Simulation summary

cubic perovskite TlMnCl3 was studied in PBE+U, where its V/N equals 26.6 Å³/atom.

Measurements on BaSnS2 (P21/c) find a volume of 28.57 Å³/atom (diffraction). monoclinic BaSnS2 (P2_1/c) was studied in vdW-DF-cx, where its V/N equals 28.1 Å³/atom.

Experimentally, GaP (F-43m) has a volume of 20.24 Å³/atom (diffraction). GaP was studied in vdW-DF-cx, where its V/N equals 20.3 Å³/atom.

When LiZnN (F-43m) is measured, the volume is 9.67 Å³/atom (diffraction). Nowotny–Juza LiZnN was studied in HSE06, where its V/N equals 9.6 Å³/atom.

As measured, BaNd2CuO5 (P4/mbm) has a volume of 14.52 Å³/atom (diffraction). Within r2SCAN+D4, brown phase BaNd2CuO5 is found to have a V/N of 14.5 Å³/atom.

In experiments on Nd2CuO4 (I4/mmm), the volume is 13.57 Å³/atom (293 K, diffraction). T′-Nd2CuO4 (I4/mmm) was studied in LAK, where its V/N equals 14.1 Å³/atom.

perovskite RbCoF3 was studied in BEEF-vdW, where its V/N equals 15.2 Å³/atom.

As measured, Ca3Cr2Si3O12 (Ia-3d) has a volume of 10.79 Å³/atom (diffraction). uvarovite garnet Ca3Cr2Si3O12 was studied in AM05, where its V/N equals 10.8 Å³/atom.

Within PET-OMATPES (a learned potential that was trained on r2SCAN), at its own relaxed structure and not DFT's, hexagonal NbCo3 (P6_3mc) is found to have a V/N of 12.7 Å³/atom.

Within PET-MAD (a learned potential that was trained on r2SCAN), at its own relaxed structure and not DFT's, LaAl (Cmcm) is found to have a V/N of 26.5 Å³/atom.

Experiment gives TaN (P6/mmm) a volume of 11.28 Å³/atom (diffraction). δ-TaN was studied in PET-OMat (a learned potential that was trained on PBE), at its own relaxed structure and not DFT's, where its V/N equals 10.8 Å³/atom.

Within r²SCAN, sulvanite Cu3NbSe4 (P-43m) is found to have a V/N of 22.7 Å³/atom.

As measured, SeO2 (P42/mbc) has a volume of 14.75 Å³/atom (286 K, diffraction). Within r²SCAN, downeyite (SeO2) is found to have a V/N of 15.1 Å³/atom.

As measured, CaBi2 (Cmcm) has a volume of 30.82 Å³/atom (diffraction). Within r2SCAN+rVV10, CaBi2 (Cmcm) is found to have a V/N of 30.6 Å³/atom.

Measurements on ZrW2O8 (P213) find a volume of 17.44 Å³/atom (diffraction). cubic ZrW2O8 (P2_13) was studied in vdW-DF-cx, where its V/N equals 17.8 Å³/atom.

Experiment gives CePO4 (P21/c) a volume of 12.50 Å³/atom (diffraction). Within vdW-DF-cx, CePO4 (P21/c) is found to have a V/N of 12.4 Å³/atom.

Measurements on Na2In2SiS6 (Cc) find a volume of 24.43 Å³/atom (293 K, diffraction). Within r2SCANh, monoclinic Na2In2SiS6 (Cc) is found to have a V/N of 25.1 Å³/atom.

As measured, KEuGeS4 (P21) has a volume of 25.33 Å³/atom (167 K, diffraction). Within LAK, monoclinic KEuGeS4 (P2_1) is found to have a V/N of 26.9 Å³/atom.

Measurements on Ba2Cu3O4Cl2 (I4/mmm) find a volume of 19.10 Å³/atom (diffraction). tetragonal Ba2Cu3O4Cl2 (I4/mmm) was studied in r2SCAN+rVV10, where its V/N equals 18.9 Å³/atom.

In the lab, Pb2O3 (P21/c) shows a volume of 15.28 Å³/atom (diffraction). Within r2SCAN+rVV10, monoclinic Pb2O3 (P2_1/c) is found to have a V/N of 15.3 Å³/atom.

LaNi (Cmcm) was studied in revPBE, where its V/N equals 23.7 Å³/atom.

In experiments on CsSnI3 (Pnma), the volume is 43.59 Å³/atom (300 K, diffraction). orthorhombic CsSnI3 (Pnma) was studied in rev-vdW-DF2 (remark: it relaxed far from the starting structure), where its V/N equals 45.8 Å³/atom.

orthorhombic RbCuZrSe3 (Cmcm) was studied in HSEsol, where its V/N equals 24.7 Å³/atom.

Experiment gives Cd2SnO4 (Pbam) a volume of 12.51 Å³/atom (diffraction). Sr2PbO4-type Cd2SnO4 was studied in AM05, where its V/N equals 12.7 Å³/atom.

Experimentally, CsCu2I3 (Cmcm) has a volume of 34.94 Å³/atom (diffraction). Within r2SCAN-L, orthorhombic CsCu2I3 (Cmcm) is found to have a V/N of 35.6 Å³/atom.

As measured, Mn5Si3 (P63/mcm) has a volume of 12.44 Å³/atom (diffraction). Within RPBE, D8₈ Mn5Si3 is found to have a V/N of 12.7 Å³/atom.

In the lab, FeBO3 (R-3c) shows a volume of 8.95 Å³/atom (diffraction). calcite-type FeBO3 (R-3c) was studied in vdW-DF2, where its V/N equals 9.6 Å³/atom.

In the lab, NaCaB5O6(OH)6·5H2O (P-1) shows a volume of 8.61 Å³/atom (diffraction). NaCaB5O6(OH)6·5H2O (P-1) was studied in SCAN, where its V/N equals 8.2 Å³/atom.

As measured, KN3 (I4/mcm) has a volume of 16.62 Å³/atom (diffraction). Within revPBE+D3, tetragonal KN3 is found to have a V/N of 17.0 Å³/atom.

hexagonal CeNi2Al3 (P6/mmm) was studied in HSEsol, where its V/N equals 16.1 Å³/atom.

In experiments on LiCoO2 (R-3m), the volume is 8.06 Å³/atom (diffraction). Within r2SCAN0, layered LiCoO2 (R-3m) is found to have a V/N of 7.8 Å³/atom.

In experiments on TiH2 (Fm-3m), the volume is 7.42 Å³/atom (diffraction). Within MACE-MPA-0 (a learned potential that was trained on PBE), at its own relaxed structure and not DFT's, δ-TiH2 (Fm-3m) is found to have a V/N of 7.1 Å³/atom.